DFT results

PET-MAD-S 1.6 (machine-learned potential) run on cubic NiMg (space group Pm-3m, no. 221) finished: shear modulus (VRH average) = 30.84 GPa, modulus of elasticity (Hill average) = 82.68 GPa, C11 = 94.88 GPa, C12 = 82.07 GPa, C44 = 74.88 GPa, νH = 0.340
PBE+D3(BJ) run on monoclinic TiPtSe4 (space group P2/m, no. 10) finished: unit-cell parameter a = 5.645 Å, b-axis length = 3.644 Å, cell length c = 6.046 Å, mass per unit volume = 7.465 g/cm³, average nearest-neighbor distance = 2.539 Å, angle β between the conventional lattice vectors a and c = 91.64 deg
optB88-vdW run on monoclinic BiMnS3 (space group C2/m, no. 12) finished: calculated band gap Eg = 0.4 eV
rSCAN run on orthorhombic CsKFe4As4 (space group Cmmm, no. 65) finished: magnetization M = 0.6 μB per atom
non-SCC DFTB (tight binding) run on high quartz (SiO2), uniaxially strained by +2% along [0001] finished: mean atomic volume = 13 Å3/atom [experiment: unstrained SiO2 (P6222): volume 13.23 Å³/atom (diffraction)]
PET-OMAD-S+D3(BJ) (machine-learned potential) run on Li2PBiO6 (space group R3) finished: shear modulus (VRH average) = 43.96 GPa, modulus of elasticity (Hill average) = 112.3 GPa, C11 = 256.1 GPa, C12 = 103.3 GPa, C13 = 11.69 GPa, C33 = 105.1 GPa
PW91 run on trigonal GaAlSbBi (space group P3m1, no. 156) finished: ΔEf = -0.1 eV per atom
LDA run on GaAlSb2 (space group Cm), +1.6% uniaxial strain along [001] finished: unit-cell parameter a = 15.92 Å, b-axis length = 4.288 Å, cell length c = 10.43 Å, mass per unit volume = 4.962 g/cm³, average nearest-neighbor distance = 2.635 Å, shortest Ga–neighbor distance in the first coordination shell = 2.621 Å